PET-OMat-S (machine-learned potential) gives TiHf$_2$SiC$_4$ (space group P3m1) (P3m1 ordering, 30% unlike pairs) a Debye temperature from elastic constants of 366.9 K.
MACE-MPA-0 (machine-learned potential) gives PbPtSr (space group P6$_3$/mmc) a Debye temperature from elastic constants of 159.8 K.
DFT-PBEsol predicts that La$_2$ZnMgGe$_2$ (space group Immm) has a Debye temperature from elastic constants of 293.3 K.
DFT-r2SCAN gives V$_4$Hf$_3$N$_7$ (space group C2/m) (in the Hf$_3$Nb$_4$N$_7$ lattice) a Debye temperature from elastic constants of 505.1 K.
PET-MAD-S 1.6+D3(BJ) (machine-learned potential) gives Al$_2$In$_3$N$_2$As$_3$ (space group Imm2) a Debye temperature from elastic constants of 333.2 K.
DFT-r2SCAN predicts that double perovskite BiCuCs$_2$Cl$_6$ has a Debye temperature from elastic constants of 163.3 K.
DFT-r2SCAN gives Cu$_3$K$_2$RbAs$_2$ (space group R-3m) a Debye temperature from elastic constants of 208.3 K.
DFT-r2SCAN predicts that K2Li2HfS4 (space group C2/m) (on the lattice of K2Li2HfSe4) has a Debye temperature from elastic constants of 257.4 K.
DFT-PBEsol gives BiLa$_4$Mg$_4$Sb$_3$O$_2$ (space group Amm2) a Debye temperature from elastic constants of 289.9 K.
N12 predicts that MgCu2SiS4 (space group I-42m) has a Debye temperature from elastic constants of 385.5 K.
PBEsol+D3 gives MgBaSbH (space group P4/nmm) a Debye temperature from elastic constants of 265.0 K.
DFT-PBEsol gives La$_3$CaSe$_4$ (space group Cmmm) a Debye temperature from elastic constants of 271.8 K.
SevenNet-0 (machine-learned potential) predicts that Ga$_5$InP$_3$As$_3$ (space group Pmm2) has a Debye temperature from elastic constants of 287.7 K.
DFT-PBEsol predicts that Ca3GeSe4 (space group P4/mmm) has a Debye temperature from elastic constants of 323.3 K.
DFT-PBEsol gives Al2Se3 (space group I41md) a Debye temperature from elastic constants of 226.2 K.
r2SCAN+rVV10 gives CdPbSe$_2$ (space group Pmmn) (in the PbZnSe$_2$ lattice) a Debye temperature from elastic constants of 176.9 K.
DFT-PBEsol predicts that V$_2$CdO$_6$ (space group Amm2) has a Debye temperature from elastic constants of 227.2 K.
In experiments on WP (Pnma), the Debye temperature is 472 K (single crystal, calorimetric, low-temperature specific heat). DFT-PBEsol gives MnP-type WP a Debye temperature from elastic constants of 444.4 K.
DFT-r2SCAN predicts that Fe$_2$TiSi$_3$ (space group Cmmm) has a Debye temperature from elastic constants of 589.7 K.
DFT-HSE06 gives LiSb3O4Cl2 (space group Amm2) a Debye temperature from elastic constants of 297.2 K.
DFT-r2SCAN predicts that CuCrV$_2$ (space group P4/mmm) has a Debye temperature from elastic constants of 457.2 K.
DFT-PBEsol predicts that CdZnTe2 (space group P4/mmm) has a Debye temperature from elastic constants of 204.3 K.
DFT-r2SCAN gives BaVO3 (space group P21/m) a Debye temperature from elastic constants of 345.2 K.
optB86b-vdW gives BiTh (space group P6$_3$/mmc) a Debye temperature from elastic constants of 158.6 K.